DFT results

trigonal GaSbNP (P3m1)
functional: PBEsol
remark: without LO-TO splitting
highest-frequency Γ mode without LO–TO splitting: 556 cm⁻¹

tetragonal Sc2PSe (P4/mmm)
functional: WC+SOC
mean density of states in a window of roughly ±0.2 eV centred on E_F: 0.390 states/eV per atom
mean magnitude of the group velocity on the Fermi surface: 6.312 10⁵ m/s

orthorhombic IrNiGeSi (Pmc2_1)
functional: HISS
calculated band-gap energy: 0.00 eV

trigonal NaLiZnS2 (P3m1)
functional: r²SCAN
formation energy per atom: -1.27 eV atom⁻¹

orthorhombic Cs2PdF3Cl (Amm2)
functional: r²SCAN+D3(BJ)-ATM
calculated direct band gap: 2.218 eV

tetragonal PbCaF4 (P4/mmm)
functional: PBEsol
formation energy per atom: -3.14 eV atom⁻¹

monoclinic CuGaO2 (C2/m)
functional: r²SCAN
mean atomic volume: 11.0 Å³/atom
measured: CuGaO2 (R-3m): volume 11.32 Å³/atom (diffraction)

Ba2Pd3P (Pmm2)
functional: HSE06
calculated band-gap energy: 0.00 eV

rhombohedral In4Te2SeS (R3m)
functional: PET-MAD-S 1.6+D3(BJ) (machine-learned potential)
remark: without LO-TO splitting
highest-frequency Γ mode without LO–TO splitting: 249 cm⁻¹

monoclinic Ga2AlPTe3 (Cm)
functional: r²SCAN+SOC
calculated direct band gap: 0.378 eV

orthorhombic In6As5Sb (Pmm2)
functional: PET-OMat-S+D3(BJ) (machine-learned potential)
Debye temperature from elastic constants: 220.3 K

monoclinic Sr6In2GaSi3 (C2)
functional: PBEsol
K_0: 38 GPa

CuBi2VO6 (C2/m)
functional: PET-OMat-S (machine-learned potential)
lowest q = 0 optical phonon frequency ν_opt (minus sign if imaginary): -68.78 cm⁻¹

monoclinic MgAu2F8 (C2/m), -4.5% biaxial strain in the (001) plane
functional: rVV10
E_strain: 28.03 meV atom⁻¹
⟨σ_∥⟩ (tension positive): -7.907 GPa

Sc3TiCu4 (P4/mmm)
functional: r²SCAN
mean atomic volume: 16.3 Å³/atom

hexagonal V4ZnC2Sb (P-6m2)
functional: HSE06
calculated band-gap energy: 0.00 eV

In3Ga3As2P4 (Pmm2)
functional: PBEsol
formation energy per atom: -0.26 eV atom⁻¹

tetragonal Mg2ZnN2 (I4/mmm), +2% uniaxial strain along [100]
functional: PET-OMAD-S (machine-learned potential)
E_strain: 3.319 meV atom⁻¹
σ (uniaxial, tension positive): 4.365 GPa

hexagonal MoRuGe (P-6m2)
functional: HSE12s
lowest q = 0 optical phonon frequency ν_opt (minus sign if imaginary): 104.9 cm⁻¹

tetragonal Rh5Zn (P4/mmm), +1.6% biaxial strain in the (001) plane
functional: HSE06
calculated band-gap energy: 0.00 eV

tetragonal B2NP (I-42d), at 1.5 GPa
functional: PET-MAD-S 1.6 (machine-learned potential)
orientation-averaged phonon thermal conductivity at 300 K: 182.7 W m⁻¹ K⁻¹
κ_lat ⊥ c at 300 K: 191.0 W m⁻¹ K⁻¹
κ_L,c(300 K): 166.2 W m⁻¹ K⁻¹
average κ_L at 300 K (isotopically pure): 195.3 W m⁻¹ K⁻¹

orthorhombic FrAuS (Cmcm)
functional: r²SCAN+rVV10
electron effective mass: 0.29 m_e

trigonal SrSWO6 (P3)
functional: PBEsol
remark: without LO-TO splitting
highest-frequency Γ mode without LO–TO splitting: 980 cm⁻¹

trigonal Sr2CaTe3 (P-3m1)
functional: SOGGA
elastic stiffness coefficient c13: 27.43 GPa
elastic stiffness coefficient c33: 58.52 GPa
elastic stiffness coefficient c44: 31.87 GPa
Poisson's ratio (Voigt–Reuss–Hill average): 0.248
aggregate compressional wave velocity V_P: 3.750 km s⁻¹
transverse elastic wave velocity in the polycrystal: 2.171 km s⁻¹